Calculations on monoclinic Te4 V1 Zr2 in C2/m, No. 12 with DFT (r2SCAN) yield an energy of formation of -0.95 eV/atom.
Calculations on rhombohedral In1 Ru1 Zr6 in R-3, No. 148 with DFT-PBEsol yield a lowest optical phonon at the zone centre (negative if imaginary) of 91.92 cm⁻¹.
With B1WC, we obtain for a Se dopant on a Zn site (SeZn) in ilmenite-type zinc metasilicate in R-3, No. 148 (1-in-8 replacement) a computed widest gap near the Fermi level of 3.371 eV and a computed gap between filled and empty levels of 3.371 eV.
Calculations on orthorhombic Ba1 Ga1 Zn1(010) surface in Pnma, No. 62 (d_slab = 7.3 Å) with DFT (r2SCAN) yield a density of states within about 0.2 eV of the Fermi level of 0.746 states/eV per atom.
With r2SCAN+rVV10, we obtain for N substituting for O in LiH2OCl in Pmma (1 in 8) a net spin moment of the cell of 1 μB and a largest spin moment on one atom of 0.306 μB.
Calculations on monoclinic Ba2 P2 Sn1 in P21/c, No. 14 with PET-MAD-S 1.6 (machine-learned potential) yield a bulk modulus of 36 GPa.
Calculations on C40 chromium disilicide with hybrid DFT (HSE06) yield a computed widest gap near the Fermi level of 1.409 eV and a computed gap between filled and empty levels of 1.409 eV. In experiments on it, the band gap is 0.35 eV (C40, single crystal).
With evGW0@r2SCAN, we obtain for a vanadium dopant on a Ga site in GaAs (gallium arsenide) (1-in-16 replacement) a computed widest gap near the Fermi level of 0.982 eV and a computed gap between filled and empty levels of 0.982 eV. As measured, undoped GaAs (zincblende, F-43m) has a band gap of 1.5 eV.
Calculations on hexagonal Al1 Si1 Y1(10-10) surface in P-62m, No. 189 (d_slab = 18.1 Å) with hybrid DFT (HSE06) yield a work function of 3.08 eV.
Calculations on a Mo dopant on a Sr site (MoSr) in antiferrodistortive strontium titanate (1-in-8 replacement) with vdW-DF (remark: doubtful: the moment doesn't fit the electron count, so bands are partly filled on this k-mesh) yield a net spin moment of the cell of 3.488 μB and a largest spin moment on one atom of 2.436 μB.
Calculations on monoclinic As3 Bi1 S6 in P21/m, No. 11 with N12 yield a hole mass (harmonic mean over directions) of 0.902 m_e.
Calculations on a freestanding sheet of monoclinic Fe1 Nb2 S6 in C2/m, No. 12 (2 ML) with SOGGA yield a work function of 5.58 eV.
Calculations on tetragonal Bi1 Ca4 I1 Te2 in I4/mmm, No. 139 with vdW-DF2 (remark: doubtful) yield a mean electron mass of 0.38 m_e.
Calculations on a neutral Sc-on-Sr antisite (ScSr) in monoclinic O6 Sc1 Sr2 Ti1 in C2/m, No. 12 (30-atom host supercell, chemical potentials taken from the elemental phases) with DFT (r2SCAN) yield a defect formation energy of -2.49 eV.
With DFT (r2SCAN), we obtain for a neutral Y-on-Cu antisite in CaYCu2Ge2 in P-3m1 (24-atom cell) a density of states within about 0.4 eV of the Fermi level of 0.340 states/eV per atom.
Calculations on monoclinic As6 B1 Ga3 In6 P4 in C2, No. 5 with MACE-MPA-0 (machine-learned potential) yield a longitudinal speed of sound in a polycrystal of 4.439 km/s, a transverse speed of sound in a polycrystal of 2.319 km/s and an elastic Debye temperature of 264.6 K.
With hybrid DFT (HSE06), we obtain for tetragonal Ga5 La1 Pd1 in P4/mmm, No. 123 a density of states within about 0.4 eV of the Fermi level of 0.351 states/eV per atom.
With TM, we obtain for a (100) slab of Ag5 Au4 In1 (with a thickness of about 7 Å, orientation given in the ordered crystal's own axes) a computed band gap of 0.00 eV.
Calculations on monoclinic Bi1 Te4 Tl5(110) surface in C2/m, No. 12 (d_slab = 8.8 Å) with DFT (r2SCAN) yield an electron affinity of 3.44 eV.
With PBEsol+SOC, we obtain for tetragonal Al5 Co1 Ni2 Ru2(110) surface in P4/mmm, No. 123 (d_slab = 4.2 Å) (remark: doubtful) a work function of 4.84 eV.
Calculations on a neutral Ir-on-Co antisite (IrCo) in cubic Co4 Ir1 Nb1 in F-43m, No. 216 (supercell size: 24 atoms) with DFT-PBEsol yield a density of states within about 0.4 eV of the Fermi level of 1.393 states/eV per atom, a spin polarisation near the Fermi level of -42.10 %, a net spin moment of the cell of 18.09 μB and a largest spin moment on one atom of 1.270 μB.
Calculations on tetragonal Fe2 Pr1 Si2 in I4/mmm, No. 139 with DFT-PBEsol yield an energy of formation of -0.72 eV/atom.
With DFT (LDA), we obtain for a freestanding sheet of monoclinic SnSe (tin selenide) in P21/m, No. 11 (2 ML) (remark: doubtful: the cells may differ in a second way, such as a distortion that only some of them made, so their differences needn't come from the stated change) a cleavage energy of 0.38 J/m2.
With DFT-PBEsol, we obtain for a W dopant on a Fe site (WFe) (site 4 of 5) in monoclinic Fe7 Ni2 Pt3 in P2/m, No. 10 (1-in-14 replacement) a substitution energy of -0.08 eV.
Calculations on tetragonal Ge2 Nb2 W1 in P4/mbm, No. 127 with hybrid DFT (HSE06) yield a computed band gap of 0.00 eV.
Calculations on S substituting for As (site 4 of 4) in Ga6AlAs7 in I-4m2 (1 in 14) with r2SCAN+SOC (remark: doubtful: it includes the strain energy of another functional's geometry) yield a substitution energy of 0.48 eV.
Calculations on a Sn dopant on a Zr site (SnZr) (site 1 of 3) in trigonal S1 Se5 Zr3 in P3m1, No. 156 (1-in-12 replacement) with SevenNet-0+D3(BJ) (machine-learned potential) yield a substitution energy of 2.99 eV.
Calculations on monoclinic ordered In3Se0.5S0.5 in P2/m, No. 10 with hybrid DFT (HSE06) yield a volume of 26.3 Å³/atom.
Calculations on a neutral native N interstitial (N_i) in orthorhombic ordered YSc2.5Ga0.5N4 in C222, No. 21 (supercell size: 32 atoms) with WC yield a net spin moment of the cell of 1 μB and a largest spin moment on one atom of 0.125 μB.
Calculations on trigonal Se6 Sn1 Ti2 in P-31m, No. 162 with rev-vdW-DF2 yield a density of states within about 0.4 eV of the Fermi level of 0.422 states/eV per atom, a shear modulus (Hill average) of 17.56 GPa, a Young's modulus (Hill average) of 45.32 GPa, an elastic constant C11 of 87.24 GPa, an elastic constant C12 of 34.71 GPa and an elastic constant C13 of 22.10 GPa.
Calculations on orthorhombic Co1 Ir1 Ni1 W1 in Ama2, No. 40 with DFT (r2SCAN) yield a net moment of 0.39 μB/atom.
Calculations on a Se dopant on a S site (SeS) (4-fold site) in trigonal AgAlS2 (silver aluminum sulfide) in P3m1, No. 156 (doped with 25% selenium) with hybrid DFT (HSE06) yield a computed widest gap near the Fermi level of 2.151 eV and a computed gap between filled and empty levels of 2.151 eV. Experimentally, undoped AgAlS2 (I-42d) has a band gap of 3.13 eV (single crystal, room-temperature gap).